* zircon-type ZrSiO4: G0W0 with the Bethe-Salpeter equation (from r²SCAN) (remark: estimated for the indirect exciton, with the direct one at 6.53 eV) calculated optical gap by G0W0 and the Bethe-Salpeter equation 6.24 eV [lab value: band gap 7.1 eV (estimate from synchrotron-excited luminescence spectra)]
* KTcCl3 (potassium technetium chloride) [No. 15]: G0W0 with the Bethe-Salpeter equation (from r²SCAN) calculated optical gap by G0W0 and the Bethe-Salpeter equation 1.80 eV, energy of the lowest direct exciton by G0W0 and the Bethe-Salpeter equation 1.81 eV, calculated binding energy of the exciton that the optical gap counts 1.86 eV
* K2TlAc3Se6 [C2/m]: G0W0 with the Bethe-Salpeter equation (from r²SCAN) (remark: estimated for the indirect exciton, with the direct one at 3.57 eV) calculated optical gap by G0W0 and the Bethe-Salpeter equation 3.27 eV
* CaHfF6 [Fm-3m]: G0W0 with the Bethe-Salpeter equation (from r²SCAN) calculated optical gap by G0W0 and the Bethe-Salpeter equation 9.60 eV, energy of the lowest direct exciton by G0W0 and the Bethe-Salpeter equation 9.60 eV, calculated binding energy of the exciton that the optical gap counts 2.33 eV
* Ca2MgSi2O7 [P21/c]: G0W0 with the Bethe-Salpeter equation (from r²SCAN) calculated optical gap by G0W0 and the Bethe-Salpeter equation 7.21 eV, energy of the lowest direct exciton by G0W0 and the Bethe-Salpeter equation 7.21 eV, calculated binding energy of the exciton that the optical gap counts 0.71 eV [lab value: Ca2MgSi2O7 (P-421m): optical gap 7.0 eV (roughly, between 10 K and room temperature, from the excitation spectra of Eu²⁺)]
* scheelite-type CaZnF4: G0W0 with the Bethe-Salpeter equation (from r²SCAN) calculated optical gap by G0W0 and the Bethe-Salpeter equation 8.08 eV, energy of the lowest direct exciton by G0W0 and the Bethe-Salpeter equation 8.08 eV, calculated binding energy of the exciton that the optical gap counts 1.73 eV
* YH2Br [No. 11]: G0W0 with the Bethe-Salpeter equation (from r²SCAN) (remark: estimated for the indirect exciton, with the direct one at 4.15 eV) calculated optical gap by G0W0 and the Bethe-Salpeter equation 4.04 eV
* CsCaCl3 (cesium calcium chloride) [No. 167]: G0W0 with the Bethe-Salpeter equation (from r²SCAN) calculated optical gap by G0W0 and the Bethe-Salpeter equation 7.64 eV, energy of the lowest direct exciton by G0W0 and the Bethe-Salpeter equation 7.64 eV, calculated binding energy of the exciton that the optical gap counts 0.92 eV
* cubic K2LiAlF6: G0W0 with the Bethe-Salpeter equation (from r²SCAN) calculated optical gap by G0W0 and the Bethe-Salpeter equation 11.45 eV, energy of the lowest direct exciton by G0W0 and the Bethe-Salpeter equation 11.45 eV, calculated binding energy of the exciton that the optical gap counts 1.58 eV
* Cs4SnCl6 (cesium tin chloride) [No. 167]: G0W0 with the Bethe-Salpeter equation (from r²SCAN) calculated optical gap by G0W0 and the Bethe-Salpeter equation 4.78 eV, energy of the lowest direct exciton by G0W0 and the Bethe-Salpeter equation 4.81 eV, calculated binding energy of the exciton that the optical gap counts 1.16 eV
* Sc2(SO3)3 [No. 176]: G0W0 with the Bethe-Salpeter equation (from r²SCAN) (remark: estimated for the indirect exciton, with the direct one at 5.64 eV) calculated optical gap by G0W0 and the Bethe-Salpeter equation 5.53 eV
* K2Li4S3 [I4/mmm]: G0W0 with the Bethe-Salpeter equation (from r²SCAN) calculated optical gap by G0W0 and the Bethe-Salpeter equation 5.04 eV, energy of the lowest direct exciton by G0W0 and the Bethe-Salpeter equation 5.07 eV, calculated binding energy of the exciton that the optical gap counts 0.47 eV